Computed values

* Ir2PdMg3 [Cmmm]: PBEsol cell volume per atom 15 Å^3/atom
* fluorite-type lanthanum dihydride, +2% equibiaxial strain in (110): r2SCAN intrinsic resistivity at 300 K 24 micro-ohm cm; vs experiment: unstrained LaH2 (Fm-3m): resistivity = 30 μΩ cm (295 K)
* calcite (calcium carbonate), +2.25% equibiaxial strain in (10-10): LDA theoretical E_g^dir 5.011 eV
* trigonal Ba3Bi2 [P-3m1]: LDA ΔH_f -1.0 eV/atom